the Boltzmann equation for a metal (on r2SCAN's electron-phonon coupling, with PBEsol's spin-orbit correction) gives Hf₆N (P3̄1m) a mean free path of electrons at 300 K in r2SCAN, with any correction for spin-orbit coupling of 3.3 nm, a phonon-limited resistivity at 300 K of 88.13 μΩ cm, a resistivity at 300 K of a square wire 8 nm wide in r2SCAN, with any correction for spin-orbit coupling of 73.5 μΩ cm, a Drude lifetime of the electrons at 300 K in r2SCAN, with any correction for spin-orbit coupling of 10.3 fs, a ratio of the highest to the lowest resistivity by direction in r2SCAN, with any correction for spin-orbit coupling of 1.98 and a phonon-limited resistivity at 300 K along the best direction in r2SCAN, with any correction for spin-orbit coupling of 59.04 μΩ cm.
r2SCAN meta-GGA predicts that Ta₆Nb₅Rh (Immm) has a shear modulus of 56 GPa and a Young's modulus of 155 GPa.
r2SCAN+rVV10 predicts that the (110) surface of AuCu3-type ThSn3 (Pm-3m) has a work function of 4.1 eV.
r2SCAN+rVV10 predicts that Sr₈Sb₄OF₂ (I4/mmm) has a formation energy of -2.1 eV per atom.
r2SCAN meta-GGA gives CaLaMgTaO₆ (Pc) a bulk modulus of 154 GPa.
r2SCAN meta-GGA gives La₃V₂N₆ (I4/mmm) a volume of 14 Å³ per atom. Measurements on it find a volume of 14.01 Å³/atom (diffraction).
r2SCAN meta-GGA predicts that In₄GeS₄ (Pa3̄) has a lattice thermal conductivity along a at 300 K by the Boltzmann equation in r2SCAN of 4.22 W/(m K), a lattice thermal conductivity along b at 300 K by the Boltzmann equation in r2SCAN of 4.22 W/(m K), a lattice thermal conductivity along c at 300 K by the Boltzmann equation in r2SCAN of 4.22 W/(m K), a free path beyond which half of the heat is carried at 300 K by the Boltzmann equation in r2SCAN of 275.9 nm, a mean lattice thermal conductivity with one isotope of each element at 300 K by the Boltzmann equation in r2SCAN of 4.23 W/(m K) and a share of the heat-carrying phonons' scattering that is by four-phonon collisions at 300 K by the Boltzmann equation in r2SCAN of 5.7 %.
r2SCAN meta-GGA predicts that CaMgZn₄ (F4̄3m) has a formation energy of -0.2 eV per atom.
r2SCAN+rVV10 gives the (120) surface of Ag2ZnBr2Cl2 (Pmn21) a surface energy of 0.3 J/m².
r2SCAN meta-GGA predicts that Sc₄SiS₂ (R3̄m) has a net magnetic moment of 0.2 μB per atom.
r2SCAN+rVV10 gives Sc₃S₄ (C2/m) a contrast of the reflectance between polarisations at 633 nm of 5 points, a mean ε2 of the transitions between bands from 800 to 2500 nm of 5.2, a mean absorption of a small sphere in water from 700 to 1350 nm of 19.5 μm² per μm³ and a mean absorption of a small sphere in water from 400 to 700 nm of 4.6 μm² per μm³.
fully quasi-harmonic phonons in HSE06 (with r2SCAN's k-mesh correction) predicts that aluminum (Al) (Fm3̄m) has a mean linear thermal expansion at 300 K in the full quasi-harmonic approximation by HSE06 of 23.4 10⁻⁶/K. When it is measured, the linear thermal expansion coefficient is 23.8 10⁻⁶/K (253 to 373 K).